Simulation summary

[vdW-DF3-opt2] Al₄MgAs₄Se (R3m) (remark: doubtful: it includes the strain energy of another functional's geometry): E_f = -0.66 eV atom⁻¹
[PBEsol] MgY2Rh2 (Immm), at 1.5 GPa: atomic volume = 20.0 A^3/atom
[PBEsol] cubic BaF2 (Fm-3m), started as fluorite (remark: without LO-TO splitting): highest optical phonon frequency at Γ = 241 cm⁻¹; vs measured: highest zone-centre phonon 240.9 cm⁻¹ (fluorite, single crystal, 300 K, Raman spectroscopy)
[r2SCAN+SOC] Cu₆PtIrRh₄ (Cm): density of states N(E) averaged over approximately EF ± 0.4 eV = 1.020 states/eV per atom
[PBEsol] Ni2Co3 (R-3m): E_f = 0.00 eV atom⁻¹
[r²SCAN] Lu₄Si₃GeO₁₄ (Pm) (remark: without LO-TO splitting): highest optical phonon frequency at Γ = 1036 cm⁻¹
[PBEsol] AlPTe₃Se (P1) (remark: doubtful: the gap is so narrow that the bands may be crossed or inverted): calculated energy gap = 0.02 eV
[PBEsol] Pb₃Sr₂BaS₆ (C2/m): atomic volume = 27.1 A^3/atom
[vdW-DF-cx] YHfP2 (C2/m): density of states N(E) averaged over approximately EF ± 0.4 eV = 0.348 states/eV per atom
[r²SCAN] Pt₂Sn₂S₇Te (Cm), shear strain of +1.8% between the [001] and [010] directions (remark: without LO-TO splitting): highest optical phonon frequency at Γ = 337 cm⁻¹
[EV93] Tl₂NaRbBrCl₃ (Pm): electron band mass = 0.90 m0
[r²SCAN] ZnCdBe₂O₄ (P3m1) (remark: doubtful): mean clamped-ion dielectric constant = 4.367, static refractive index n(0) averaged over directions = 2.090